Computed values

Formula	Symmetry	Case	Theory	Cell volume per atom [Å3/atom]	lab value
BaGa2B2O7	R32, #155	-	DFT-PBEsol	15.6	BaGa2B2O7 (Cmcm): volume 12.36 Å³/atom (diffraction)
ordered Ba2Si0.5Ge0.5O4	Pmn21, #31	-	hybrid DFT (HSE06)	16.5	-
CdB2O4	Cccm, #66	-0.8% [100] uniaxial strain	r²SCAN+D3(BJ)-ATM	9.3	-
CsNaZrF6	P312, #149	-	optB88-vdW	21.1	-
Sc4Zr2ZnGaC2	I4/mmm, #139	-	HSE03	17.9	-
Si6CSn2Ge3	C2, #5	-0.8% (001) biaxial strain	DFT-PBEsol	20.2	-
K2NiF4-type Ca2SiO4	I4/mmm	+2% biaxial strain in the (100) plane	rigid-ion Morse (force field)	11.2	unstrained Ca2SiO4 (P21/c): volume 12.33 Å³/atom (diffraction)
Cu2AlGaCl8	C2	-	SOGGA	24.4	-
wurtzite AlP	P63mc	at 6 GPa	AM05	19.3	-
ordered Hg0.5Cd0.5Se0.75Te0.25	Pm, #6	+1.5% (100) biaxial strain	SG4	30.6	-
SrPb3S4	R-3m, #166	+1% [1-100] uniaxial strain	Hartree-Fock+SOC	29.7	-
Sn4TiS4Se6	P3m1, #156	+2.25% (0001) biaxial strain	DFT (LDA)	23.3	-
YVOSe2	C2/m, #12	-	DFT (r2SCAN)	18.0	-
RbPN2	Fd-3m, #227	-	PET-OMat-S (machine-learned potential)	13.4	-
Y3AlO	Pm-3m, #221	-	MACE-MPA-0 (machine-learned potential)	21.6	-
Ag2BiGaO4	P-3m1, #164	-	MACE-MPA-0 (machine-learned potential)	15.5	-